Within MACE-MPA-0 (machine-learned potential), AlZrY (space group P4/nmm) is found to have a V/N of 25 A^3/atom.
Within PBEsol, SnAgSr (space group P6₃/mmc) is found to have a V/N of 27 A^3/atom.
Sc₃CuP₂Te₂ (space group P-4m2) was studied in HISS, where its V/N equals 26 A^3/atom.
ZnCd₃S₂Se₂ (space group R3m) was studied in PBEsol, where its V/N equals 25 A^3/atom.
Ir₂HfSc (space group Cmmm) was studied in MACE-MPA-0 (machine-learned potential) (remark: doubtful: it relaxed to a cell whose proportions differ from the given one's by over 8%), where its V/N equals 17 A^3/atom.
Ca₄SeSF₄ (space group Cmmm) was studied in PBE0, where its V/N equals 17 A^3/atom.
Within HSE06, VGeO₄ (space group I-4) ([001] axis strained uniaxially by -1%) is found to have a V/N of 18 A^3/atom.
MgSiO₃ (magnesium metasilicate) (space group Ibam) was studied in PBEsol, where its V/N equals 14 A^3/atom. In the lab, MgSiO3 (Pbca) shows a volume of 10.40 Å³/atom (diffraction).
Li₂RbH₃ (space group I4/mmm) was studied in r2SCAN+D3(BJ), where its V/N equals 13 A^3/atom.
SbNS₂Cl₆ (space group Immm) (under 2 GPa pressure) was studied in HSE06+D3, where its V/N equals 24 A^3/atom. In the lab, SbNS2Cl6 (Immm) at ambient pressure shows a volume of 26.22 Å³/atom (diffraction).
TaW2Mo (space group Immm) was studied in r²SCAN, where its V/N equals 16 A^3/atom.
Ag₂CaP (space group Cm) was studied in HISS, where its V/N equals 23 A^3/atom.
CdAg₂SiS₂Se₂ (space group Fmm2) was studied in r²SCAN, where its V/N equals 24 A^3/atom.
Zn₂RuLa₃ (space group P4/mmm) was studied in BEEF-vdW, where its V/N equals 26 A^3/atom.
Ge₃Si₂C (space group Imm2) was studied in HSE06, where its V/N equals 18 A^3/atom.
La2TeSeF2 (space group Amm2) was studied in PBEsol, where its V/N equals 22 A^3/atom.
Within r²SCAN, GaAl₃In₂As₄P₂ (space group Cm) (under 3 GPa pressure) is found to have a V/N of 23 A^3/atom.
Within r²SCAN, Y₆C₃Se₂S (space group C2/m) (+1% (001) biaxial strain) is found to have a V/N of 20 A^3/atom.
Within r²SCAN, Ge₂SiC (space group P-4m2) is found to have a V/N of 16 A^3/atom.
Co3NiTe4O4 (space group I4mm) was studied in HSE12s (remark: doubtful: the cell isn't fully relaxed), where its V/N equals 18 A^3/atom.
Within r²SCAN, Hg₃Cd₂Te₅ (space group R3m) is found to have a V/N of 35 A^3/atom.
thortveitite-type scandium disilicate (-1.5% (100) biaxial strain) was studied in PET-OMat-S (machine-learned potential), where its V/N equals 12 A^3/atom. When unstrained Sc2Si2O7 (C2/m) is measured, the volume is 11.47 Å³/atom (diffraction).
Co5Pd (space group P-3m1) was studied in r²SCAN, where its V/N equals 12 A^3/atom.
Within r2SCAN+rVV10, TaCs₂SBr₅ (space group I4mm) is found to have a V/N of 33 A^3/atom.